h-MgO, started as P63/mmc by DFT (PBEsol) -> atomic volume 11.1 Å³ per atom [experiment: MgO (Fm-3m): volume 9.34 Å³/atom (diffraction)]
Rb4CrPtF12 [R-3m] by PET-OMat-S (machine-learned potential) -> atomic volume 18.7 Å³ per atom
Si₄GeC₃ [P4̄3m] by WC -> atomic volume 12.8 Å³ per atom
L10 NiPt [P4/mmm], no spin by DFT (PBEsol) -> atomic volume 12.7 Å³ per atom